According to LDA, a (101)-oriented Ag$_{3}$Cu$_{7}$ surface (P4/mmm) (11.2 Å film) (remark: doubtful) has a density of states within about 0.2 eV of the Fermi level of 0.271 states/eV per atom.
At the EV93 level, the (100) surface of HfNb4N5 (I4/m) (14.1 Å film) shows a density of states within about 0.2 eV of the Fermi level of 0.330 states/eV per atom.
According to MS-PBEl, OSc$_{6}$Sn$_{2}$ (Fm$\bar{3}$m) has a density of states within about 0.2 eV of the Fermi level of 1.217 states/eV per atom.
According to LDA, a film, in (010) orientation, of IrTi (about 8 Å thick ({110} on the underlying tetragonal axes), with Co for the outermost Ir) has a density of states within about 0.2 eV of the Fermi level of 1.220 states/eV per atom.
At the WC level, Pd2Au3Sn2 (C2/m) shows a density of states within about 0.2 eV of the Fermi level of 0.281 states/eV per atom.
According to r²SCAN, FePt$_{2}$ (P$\bar{6}$2m) has a density of states within about 0.2 eV of the Fermi level of 0.562 states/eV per atom, a spin polarisation near the Fermi level of -56.36 % and a largest spin moment on one atom of 3.390 μB.
At the GGA-PBEsol level, the (100) surface of HfAsP (P4/nmm) (7.2 Å film) (remark: doubtful) shows a density of states within about 0.2 eV of the Fermi level of 0.476 states/eV per atom.
According to HSE, a (110)-oriented Al$_{3}$FeSc$_{4}$ surface (P4/mmm) (9.1 Å film) has a density of states within about 0.2 eV of the Fermi level of 0.357 states/eV per atom, a spin polarisation near the Fermi level of 16.83 % and a largest spin moment on one atom of 2.790 μB.
At the r²SCAN level, the (10-10) surface of Ti6BP2 (P-62m) (22.6 Å film) shows a density of states within about 0.2 eV of the Fermi level of 0.651 states/eV per atom.
According to GGA-PBEsol, a (110)-oriented CuMg$_{4}$O$_{5}$ surface (I4/mmm) (6.3 Å film) has a density of states within about 0.2 eV of the Fermi level of 0.283 states/eV per atom, a spin polarisation near the Fermi level of -44.60 % and a largest spin moment on one atom of 0.577 μB.
According to r2SCAN+SOC, a (11$\bar{2}$0)-oriented AlBa$_{2}$Zn surface (R3m) (6.7 Å film) has a density of states within about 0.2 eV of the Fermi level of 1.050 states/eV per atom.
According to r²SCAN, a (001)-oriented Rh$_{2}$Ta surface (Cmcm) (7.8 Å film) has a density of states within about 0.2 eV of the Fermi level of 0.730 states/eV per atom.
According to rVV10, Li2IrCl6 (R-3) has a density of states within about 0.2 eV of the Fermi level of 0.686 states/eV per atom, a spin polarisation near the Fermi level of -60.07 %, a shear modulus (Hill average) of 11.50 GPa, a Young's modulus (Hill average) of 29.49 GPa, an elastic constant C11 of 51.17 GPa and an elastic constant C12 of 16.88 GPa.
According to GGA-PBEsol, a (11$\bar{2}$0)-oriented AsPSc$_{2}$ surface (P6$_{3}$/mmc) (5.6 Å film) has a density of states within about 0.2 eV of the Fermi level of 0.418 states/eV per atom.
At the LDA+U level, ErGeTi (P4/nmm) shows a density of states within about 0.2 eV of the Fermi level of 2.266 states/eV per atom, a spin polarisation near the Fermi level of -51.37 % and a largest spin moment on one atom of 2.327 μB. Measurements on it find an ordered moment of 8.6 μB (for Er, 2 K, neutron powder diffraction).
According to r²SCAN, a (001)-oriented Au$_{2}$Mg$_{8}$Pd surface (Immm) (12.5 Å film) has a density of states within about 0.2 eV of the Fermi level of 0.360 states/eV per atom.
At the r²SCAN level, Ni2CuIn (I-4m2) shows a density of states within about 0.2 eV of the Fermi level of 0.554 states/eV per atom and a mean Fermi velocity of 5.130 10⁵ m/s.
At the optPBE-vdW level, a (110) film of ScRu2Bi (about 9 Å thick) (remark: doubtful) shows a density of states within about 0.2 eV of the Fermi level of 0.715 states/eV per atom.
According to LDA, a (110)-oriented CuPd$_{2}$V surface (P4/mmm) (3.8 Å film) has a density of states within about 0.2 eV of the Fermi level of 0.892 states/eV per atom, a spin polarisation near the Fermi level of 15.97 % and a largest spin moment on one atom of 1.770 μB.
According to r²SCAN, ScAlGe (I4/mmm) has a density of states within about 0.2 eV of the Fermi level of 0.374 states/eV per atom.
At the HSE level, a (110)-oriented Al$_{2}$CoCu surface (Fm$\bar{3}$m) (6.1 Å film) shows a density of states within about 0.2 eV of the Fermi level of 0.439 states/eV per atom.
According to GGA-PBEsol, a film, in (110) orientation, of AgAuGaSc (about 9 Å thick, with Zn for the outermost Ag) has a density of states within about 0.2 eV of the Fermi level of 0.498 states/eV per atom.
According to r²SCAN, a (10$\bar{1}$0)-oriented MnSn surface (P6/mmm) (16.9 Å film) has a density of states within about 0.2 eV of the Fermi level of 0.645 states/eV per atom, a spin polarisation near the Fermi level of -23.98 % and a largest spin moment on one atom of 3.651 μB.
According to r²SCAN, a (100)-oriented Ag$_{2}$Pd$_{3}$Pt surface (P2$_{1}$/m) (7.9 Å film) has a density of states within about 0.2 eV of the Fermi level of 0.968 states/eV per atom.